Within MACE-MPA-0+D3(BJ) (machine-learned potential), Ti$_2$N$_2$ClBr (No. 25) (+0.75% (001) biaxial strain) is found to have a volume per atom of 17.5 Å³/atom.
Within DFT-PBE, MgCd2O3 (P-3m1) (-2% biaxial strain in the (0001) plane) is found to have a volume per atom of 12.0 Å³/atom.
TaSiCSn (No. 156) (5 GPa) was studied in CHGNet 0.3.0 (machine-learned potential), where its volume per atom equals 16.5 Å³/atom.
Within SevenNet-l3i5 (machine-learned potential), HfCr$_3$N$_4$ (No. 221) (remark: not the ground state) is found to have a volume per atom of 9.8 Å³/atom.
Within DFT-PBE, TaO$_2$F (No. 131) (-1.5% (001) biaxial strain) is found to have a volume per atom of 14.9 Å³/atom.
Within CHGNet 0.3.0 (machine-learned potential), TiVO$_4$ (No. 65) is found to have a volume per atom of 10.5 Å³/atom.
ordered Hf$_{0.5}$Zr$_{0.5}$Se$_2$ (No. 14) was studied in DFT-PBEsol, where its volume per atom equals 24.4 Å³/atom.
NaCl-type LaSb was studied in AM05, where its volume per atom equals 33.7 Å³/atom. When LaSb (Fm-3m) is measured, the volume is 34.17 Å³/atom (diffraction).
CaZn$_2$O$_3$ (No. 5) was studied in SevenNet-l3i5 (machine-learned potential), where its volume per atom equals 14.0 Å³/atom.
Within optB88-vdW, C40 CrSi$_2$ (3 GPa) is found to have a volume per atom of 11.8 Å³/atom. Experimentally, CrSi2 (P6422) at ambient pressure has a volume of 12.02 Å³/atom (diffraction).
Within PET-OMat-S (machine-learned potential), NbMoO$_5$ (No. 38) (+1.2% (001) biaxial strain) is found to have a volume per atom of 14.3 Å³/atom.
ordered Hf$_{0.5}$Zr$_{0.5}$O$_2$ (No. 65) (4 GPa) was studied in DFT (LDA), where its volume per atom equals 12.0 Å³/atom.